| crystal | space group | system | theory | volume [Å³ per atom] | experimental value |
|---|---|---|---|---|---|
| TixHf1−xSi2 (x = 0.5) | Cmcm, #63 | randomly substituted solid solution | r2SCAN meta-GGA | 15.2 | - |
| CaxY1−xMo6S8 (x = 0.75) | R-3, #148 | randomly substituted solid solution | r2SCAN meta-GGA | 18.6 | - |
| NiFe(PO4)2 | R3, #146 | - | r2SCAN meta-GGA | 11.5 | - |
| ZrxMn1−xO2 (x = 0.75) | P2_1/c, #14 | randomly substituted solid solution | r2SCAN meta-GGA | 11.1 | - |
| Ba4PdPt | C2/m | - | r2SCAN+rVV10 | 44.9 | - |
| Ag2NpI6 | R3, #146 | - | r2SCAN+rVV10 | 36.0 | - |
| ScTeSe | Cmcm | - | r2SCAN+rVV10 | 26.5 | - |
| Ta2GaC | R3m | - | r2SCAN meta-GGA | 14.1 | - |
| HfxZr1−xS2 (x = 0.114) | P-3m1, #164 | randomly substituted solid solution | r2SCAN+rVV10 | 22.8 | - |
| DyCuW2O8 | P-1, #2 | - | r2SCAN meta-GGA | 12.8 | - |
| CuGa(Te1−xSex)2 (x = 0.625) | I-42d, #122 | randomly substituted solid solution | r2SCAN+rVV10 | 23.5 | - |
| Pb15TiO17 | Pmm2, #25 | - | r2SCAN+rVV10 | 18.6 | - |
| LuxGd1−xTaO4 (x = 0.625) | P2/c, #13 | randomly substituted solid solution | r2SCAN meta-GGA | 12.2 | - |
| cubic perovskite barium stannate | - | - | r2SCAN meta-GGA | 14.1 | volume 13.87 Å³/atom (diffraction) |
| SrxY1−xPtSn (x = 0.75) | Pnma, #62 | randomly substituted solid solution | r2SCAN meta-GGA | 23.8 | - |
| (FexRh1−x)2O3 (x = 0.25) | R-3c, #167 | randomly substituted solid solution | r2SCAN+U | 10.5 | - |
| HgSe1−xTex (x = 0.5) | P3_221, #154 | randomly substituted solid solution | r2SCAN+rVV10 | 28.6 | - |
| RhS2 | Pa-3 | - | r2SCAN meta-GGA | 15.8 | volume 14.52 Å³/atom (diffraction) |
| Sc4SeS3 | Cmmm, #65 | - | r2SCAN meta-GGA | 18.4 | - |
| InGa3O6 | P-1, #2 | - | r2SCAN meta-GGA | 11.4 | - |
| GexFe1−xSe2 (x = 0.875) | I-42d, #122 | randomly substituted solid solution | r2SCAN+rVV10 | 26.4 | - |
| HfxY1−xIrGe (x = 0.5) | Pnma, #62 | randomly substituted solid solution | r2SCAN meta-GGA | 17.5 | - |
| PbAtF | P4/nmm | - | r2SCAN+rVV10 | 27.8 | - |
| LiI·2H2O | P-1, #2 | - | r2SCAN+rVV10 | 12.7 | - |
| SnGe3Te4 | Pmmm, #47 | - | r2SCAN+rVV10 | 27.6 | - |
| calcium titanium phosphate | R-3, #148 | - | r2SCAN meta-GGA | 12.8 | - |
| BaSrCuSi | R3m, #160 | - | r2SCAN+rVV10 | 33.3 | - |
| InGa7As8 | F-43m, #216 | - | r2SCAN meta-GGA | 23.4 | - |
| Mg2HgZnSe4 | I-42m | - | r2SCAN+rVV10 | 25.7 | - |
| SrTa4O11 | P6_322, #182 | - | r2SCAN meta-GGA | 13.1 | volume 13.05 Å³/atom (295 K, diffraction) |
| SrCr2O4 | Pmmn, #59 | - | r2SCAN+U | 12.6 | volume 12.51 Å³/atom (diffraction) |
| Ba2MnTe3 | Pnma, #62 | - | r2SCAN+rVV10 | 36.3 | volume 36.36 Å³/atom (diffraction) |